{"formula": "Ac4ThP5", "sg": "I4/m", "xc": "r²SCAN+rVV10", "unscreened plasma energy of free electrons [eV]": 2.81, "least unscreened plasma energy over polarisations [eV]": 2.75, "lowest plasmon [eV]": 0.96, "width of clear window above plasmon [eV]": 0.44, "sunlight absorbed by an opaque piece [%]": 68, "daylight through a 10 nm film [%]": 48}
{"formula": "LaPdPtZn", "sg": "R3m", "xc": "DFT (r2SCAN)", "states at the Fermi level per eV per atom of its element (La 5d)": 0.54, "states at the Fermi level per eV per atom of its element (La 4f)": 0.059, "states at the Fermi level per eV per atom of its element (Pd 4d)": 0.11, "states at the Fermi level per eV per atom of its element (Pt 5d)": 0.14, "states at the Fermi level per eV per atom of its element (Zn 3d)": 0.010}
{"formula": "MnSn(PO4)2", "sg": "P21/m", "xc": "r²SCAN+U", "energy above hull [meV/atom]": 32, "density [g/cm³]": 4.07, "formation energy with spin-orbit coupling [eV/atom]": -2.314}
{"formula": "ZrMnCuSi2", "sg": "I-4m2", "xc": "DFT (r2SCAN)", "formation energy [eV/atom]": -0.51}
{"formula": "Ca2Pt3Ge", "sg": "R-3m", "xc": "DFT (r2SCAN)", "reflectance (450 nm) [%]": 59, "reflectance (550 nm) [%]": 62, "reflectance (633 nm) [%]": 65, "reflectance (650 nm) [%]": 65}
{"formula": "NaCdSbS3", "sg": "C2/c", "xc": "DFT (r2SCAN)", "elastic constant (C11) [GPa]": 45.7, "elastic constant (C12) [GPa]": 9.9, "elastic constant (C13) [GPa]": 18.7, "elastic constant (C22) [GPa]": 32.7, "elastic constant (C23) [GPa]": 13.1, "elastic constant (C33) [GPa]": 55.7}
{"formula": "HfNI (hafnium nitride iodide)", "sg": "Pmmn", "xc": "r²SCAN+rVV10", "computed least direct gap [eV]": 2.06, "computed band gap with spin-orbit coupling [eV]": 1.96}
{"formula": "Ra2NH", "sg": "P-3m1", "xc": "r²SCAN+rVV10", "formation energy [eV/atom]": -0.55}
{"formula": "KNa2ZnF5", "sg": "Immm", "xc": "DFT (r2SCAN)", "electrons per atom (filled shells, K 3p)": 6.0, "band centre from the valence band top (filled shells, K 3p) [eV]": -11.14, "electrons per atom (filled shells, Zn 3d)": 10, "band centre from the valence band top (filled shells, Zn 3d) [eV]": -3.05, "electrons per atom (filled shells, F 2p)": 5.8, "band centre from the valence band top (filled shells, F 2p) [eV]": -2.37}
{"formula": "LaCF", "sg": "C2/m", "xc": "DFT (r2SCAN)", "bulk modulus [GPa]": 90}
{"formula": "Co3FeO8", "sg": "Cc", "xc": "r²SCAN+U", "electron mass (at 13° from the normal to the ab plane) [m_e]": 3.3, "electron mass (at 13° from a) [m_e]": 5.0, "electron mass (along b) [m_e]": 9.2}
{"formula": "K2Li2PaTe4", "sg": "C2/m", "xc": "r²SCAN+rVV10 shifted to the HSE06 gap", "refractive index at 589 nm (at 10° from c)": 2.37, "refractive index at 589 nm (nearly perpendicular to the bc plane)": 2.45, "refractive index at 589 nm (along b)": 2.48}
{"formula": "BaYAlTe4", "sg": "P21/m", "xc": "r²SCAN+rVV10 shifted to the HSE06 gap", "refractive index at 589 nm (at 40° from c)": 2.98, "refractive index at 589 nm (at 23° from a)": 3.09, "refractive index at 589 nm (along b)": 3.09}
{"formula": "CH8BeF4LiNO", "sg": "P21/c", "xc": "r²SCAN+rVV10", "gap slope with pressure [meV/GPa]": 203, "computed gap slope with log volume [eV]": -4.06, "computed least direct gap slope with log volume [eV]": -4.62, "hydrostatic bulk modulus [GPa]": 20.0}
{"formula": "Li3GaGeO5", "sg": "Pna21", "xc": "hybrid DFT (HSE06)", "computed least direct gap [eV]": 5.29, "computed band gap with spin-orbit coupling [eV]": 5.29}
{"formula": "AlTi4S8", "sg": "R-3m", "xc": "DFT (r2SCAN)", "formation energy [eV/atom]": -1.47}
{"formula": "YO2", "sg": "P-1", "xc": "DFT (r2SCAN)", "mean Bader basin volume (Y) [Å³]": 12.6, "mean Bader basin volume (O) [Å³]": 14.0}
{"formula": "YFeC2", "sg": "Cc", "xc": "DFT (r2SCAN)", "electrons per atom (filled shells, Y 4d)": 2.0, "band centre from the Fermi level (filled shells, Y 4d) [eV]": -3.69, "electrons per atom (filled shells, Fe 3d)": 6.7, "band centre from the Fermi level (filled shells, Fe 3d) [eV]": -2.50, "electrons per atom (filled shells, C 2p)": 3.3, "band centre from the Fermi level (filled shells, C 2p) [eV]": -5.11}
{"formula": "Ca2YRuO6", "sg": "P21/c", "xc": "r²SCAN shifted to the HSE06 gap", "computed onset above band gap [eV]": 0.45, "onset of direct absorption at 10 per μm [eV]": 3.12, "direct absorption at 589 nm [per μm]": 0.00, "efficiency of an ideal solar cell 0.5 μm thick by direct absorption [%]": 5.4}
{"formula": "Ca2Cu4Ga3Sn", "sg": "P-4m2", "xc": "DFT (r2SCAN)", "field gradient Vzz (Ca) [×10²¹ V/m²]": 0.71, "field gradient's asymmetry (Ca)": 0.36, "quadrupole coupling size (Ca) [MHz]": 0.702, "highest NQR line (Ca) [MHz]": 0.148, "field gradient Vzz (Sn) [×10²¹ V/m²]": -12.7, "field gradient's asymmetry (Sn)": 0.00}
{"formula": "C6H8N2", "sg": "P21/c", "xc": "r²SCAN+rVV10", "field gradient Vzz (N) [×10²¹ V/m²]": -10.2, "field gradient's asymmetry (N)": 0.44, "quadrupole coupling size (N) [MHz]": 5.04, "highest NQR line (N) [MHz]": 4.34}
{"formula": "Ni5Ge3", "sg": "C2/c", "xc": "DFT (r2SCAN)", "electrons per atom (filled shells, Ni 3d)": 8.9, "band centre from the Fermi level (filled shells, Ni 3d) [eV]": -2.25, "electrons per atom (filled shells, Ge 4s)": 1.5, "band centre from the Fermi level (filled shells, Ge 4s) [eV]": -9.71, "electrons per atom (filled shells, Ge 4p)": 3.0, "band centre from the Fermi level (filled shells, Ge 4p) [eV]": -4.51}
{"formula": "Ba3Mg2P4", "sg": "C2/m", "xc": "r²SCAN+rVV10", "colour CIELAB (L*)": 64, "colour CIELAB (a*)": -1, "colour CIELAB (b*)": -3, "colour CIELAB (C*)": 3}
{"formula": "KNbO(P2O7)", "sg": "P21/c", "experiment": "volume 14.96 Å³/atom (diffraction)", "xc": "DFT (r2SCAN)", "volume [Å³/atom]": 15.0}